Computed values

At the PET-OMat-S (machine-learned potential) level, CdZnSnO₄ (Imma, No. 74) shows a volume of 13.4 Å³ per atom.
At the PBEsol level, NbRh (P4/mmm) shows a volume of 15.3 Å³ per atom. Measurements on it find a volume of 15.38 Å³/atom (diffraction).
According to HSE06+D3(BJ), TiS₂ (P6₃mc, No. 186) ((0001) in-plane biaxial strain of +2.4%) has a volume of 19.0 Å³ per atom. Measurements on unstrained TiS2 (C2/m) find a volume of 39.12 Å³/atom (diffraction).
At the CAM-B3LYP+SOC level, Mg₂HgO₃ (C2/m, No. 12) shows a volume of 11.8 Å³ per atom.
According to WC, TaNbPt₃ (Cmcm, No. 63) has a volume of 15.9 Å³ per atom.
At the LCBOP (force field) level, C (Fd3̄m, No. 227) ((110) in-plane biaxial strain of -1.5%) shows a volume of 5.5 Å³ per atom. Measurements on unstrained C (Fd-3m) find a volume of 5.67 Å³/atom (323 K, diffraction).
At the PBEsol level, ordered Ta₀.₅Nb₀.₅Co₃ (Fm3̄m, No. 225) ((110) in-plane biaxial strain of +1%) shows a volume of 11.7 Å³ per atom.
At the vdW-DF-cx level, ZnNbCu₄ (F4̄3m, No. 216) shows a volume of 13.0 Å³ per atom.
At the r2SCAN level, TiPtPd₂ (P4/mmm, No. 123) shows a volume of 14.9 Å³ per atom.
At the MACE-MPA-0 (machine-learned potential) level, La3FeBi (R3m) (+2% biaxial strain in the (0001) plane) shows a volume of 30.6 Å³ per atom.
According to r2SCAN, Rb₃AgI₄ (Cmmm, No. 65) has a volume of 45.6 Å³ per atom.
According to r2SCAN, BaY₂O₃ (C2/m, No. 12) has a volume of 15.9 Å³ per atom.
At the LDA level, NaPt₂Te₃ (R3̄m, No. 166) shows a volume of 26.3 Å³ per atom.
At the PBEsol level, Si9Ge3N16 (P1) shows a volume of 11.0 Å³ per atom.
According to r2SCAN, VCoAs (P4/nmm, No. 129) has a volume of 13.0 Å³ per atom.
At the r2SCAN level, Cu₂CdSnTe₄ (I4̄2m, No. 121) (-1.6% uniaxial deformation along [001]) shows a volume of 30.1 Å³ per atom.
At the r2SCAN+rVV10 level, WPtNi (I4mm, No. 107) shows a volume of 13.6 Å³ per atom.
At the MACE-MPA-0 (machine-learned potential) level, LuScCu2O2Se2 (P4mm) shows a volume of 15.7 Å³ per atom.
According to LDA, Mo₃S₅Te (P31m, No. 157) has a volume of 18.3 Å³ per atom.
According to PBEsol, InAl4P4Sb (R3m) has a volume of 23.0 Å³ per atom.
At the r2SCAN+rVV10 level, Hf₂Ge (I4/mcm, No. 140) shows a volume of 19.0 Å³ per atom.
According to r2SCAN, MoFe₂GaN (P4/mmm, No. 123) has a volume of 11.9 Å³ per atom.
According to r2SCAN+rVV10, Sr₂PbSnO₆ (P2₁/c, No. 14) (at a pressure of 8 GPa) has a volume of 13.2 Å³ per atom.
According to HSE06, fluorite-type PtAl₂ (Fm3̄m, No. 225) (-2.4% uniaxial deformation along [001]) has a volume of 17.0 Å³ per atom. Experiment gives unstrained PtAl2 (Fm-3m) a volume of 17.20 Å³/atom (diffraction).
At the SOGGA level, AlW₂Ti (Imm2, No. 44) shows a volume of 15.5 Å³ per atom.
At the MS2 level, RhCu₂Al (P4/mmm, No. 123) shows a volume of 12.5 Å³ per atom.
According to LDA, HfSe₂ (R3̄m, No. 166) ((0001) in-plane biaxial strain of +3%) has a volume of 25.3 Å³ per atom.
According to PBEsol, Zr₃Nb₃SiAs₂ (P6̄2m, No. 189) has a volume of 17.7 Å³ per atom.
At the SevenNet-l3i5+D3(BJ) (machine-learned potential) level, wurtzite BeSe shows a volume of 16.6 Å³ per atom.
At the r2SCAN+D3(BJ)-ATM level, BaMgCu₂V₂O₈ (P3̄, No. 147) shows a volume of 12.2 Å³ per atom.
According to PBEsol, Ag₂Cu₅ (I4/mmm, No. 139) has a volume of 12.9 Å³ per atom.
According to r2SCAN, TiWCAs (P6̄m2, No. 187) has a volume of 13.2 Å³ per atom.